- CoNiSi4 (cobalt nickel silicide), (11-20) film, about 9 Å thick ({110} on the underlying cubic axes): PBEsol density of states within about 0.2 eV of the Fermi level 0.392 states/eV per atom
- CsSi (cesium monosilicide) (Cmcm), (001)-oriented surface, 9.7 Å film: PBEsol density of states within about 0.2 eV of the Fermi level 0.657 states/eV per atom
- BiSbTe3, neutral antisite antimony on the tellurium sublattice (Sb_Te) (next to 4 Bi and 2 Sb) in a sheet, 20-atom cell, from the pure elements: SCAN (remark: doubtful: it includes the strain energy of another functional's geometry) formation energy 1.2 eV
- CdHg2Zn3Se6 (Cm), (010) surface, 19.0 Å film: HSE06@PBE computed band gap 1.3 eV
- Lu-Ir-Ag-Bi compound Lu2IrAgBi2 (R3m), neutral antisite lutetium on the silver sublattice (Lu_Ag), 24-atom cell: PBEsol mean outward shift of the defect site's first shell of neighbours 0.129 Å, largest shift of a host atom 0.314 Å
- MnP-type platinum silicide(001) surface, 9.0 Å film: PBE surface energy 1.4 J/m²
- tetragonal magnesium fluoride: PBEsol lattice constant a 4.625 Å, lattice constant c 3.055 Å, density 3.166 g/cm³, mean distance to the nearest neighbour 1.984 Å, shortest distance between two atoms 1.984 Å [experimental value: a = 4.623, c = 3.052 Å (tetragonal, 298 K), density 3.15 g/cm³ (sellaite, given as specific gravity)]
- SiO2 (silica) (Cc): LDA formation energy -3.1 eV per atom [experimental value: formation enthalpy -907.4 kJ/mol (298.15 K, assessed thermochemical data)]
- Au-Li-Ga compound AuLiGa (F-43m), copper replacing lithium (Cu_Li), 25% Cu: PBE+D4 density of states within about 0.4 eV of the Fermi level 0.410 states/eV per atom
- ZrTa5C6 (zirconium tantalum carbide) (P-3m1): r2SCAN density of states within about 0.4 eV of the Fermi level 0.282 states/eV per atom
- Ti2HfCN2(010) surface (Imm2), 4.3 Å film: RPBE density of states within about 0.2 eV of the Fermi level 0.442 states/eV per atom
- Al2TaNbN4O2 (P1), C substituting for N (site 2 of 4), 25% C: PBEsol net spin moment of the cell 1 μB, largest spin moment on one atom 0.737 μB
- SnPbO2 (tin lead oxide), sheet: PW91 computed band gap 2.6 eV
- ScInNb2S4Se4 (Cm): vdW-DF-cx density of states within about 0.4 eV of the Fermi level 0.260 states/eV per atom
- Zn2SSe (R3m): PBE volume 22 Å³ per atom
- scheelite-type SrMoO4 (I41/a), (001) surface, 12.2 Å film: LDA (remark: doubtful: it includes the strain energy of another functional's geometry) surface energy 0.7 J/m²